Simulation summary

At the PET-OMAD-S+D3(BJ) (machine-learned potential) level, ordered In<sub>0.375</sub>Ga<sub>0.625</sub>N in P3m1 shows a formation energy of -0.4 eV per atom. At the DFT-PBEsol level, MnCoAgGe in F-43m shows a formation energy of 0.2 eV per atom. According to DFT (LDA), HfSn<sub>3</sub>S<sub>4</sub>O<sub>4</sub> in Cmmm (remark: doubtful: it includes the strain energy of another functional's geometry) has a formation energy of -1.4 eV per atom. At the DFT-PBE level, Ta2CSi in R-3m (remark: doubtful: it includes the strain energy of another functional's geometry) shows a formation energy of -0.4 eV per atom. According to PET-MAD-S 1.6 (machine-learned potential), Sn<sub>5</sub>C<sub>3</sub>Ge<sub>2</sub> in P3m1 has a formation energy of 0.7 eV per atom. At the DFT-PBE level, B2 nickel monoaluminide shows a formation energy of -0.7 eV per atom. In experiments on NiAl (Pm-3m), the formation enthalpy is -121 kJ/mol. At the PET-MAD-S 1.6 (machine-learned potential) level, TiSi (titanium monosilicide) in F-43m shows a formation energy of 0.7 eV per atom. As measured, TiSi (Pnma) has a formation enthalpy of -143 kJ/mol (mass spectrometry). According to DFT-PBE, Mg10TlCd in C2 has a formation energy of 0.0 eV per atom.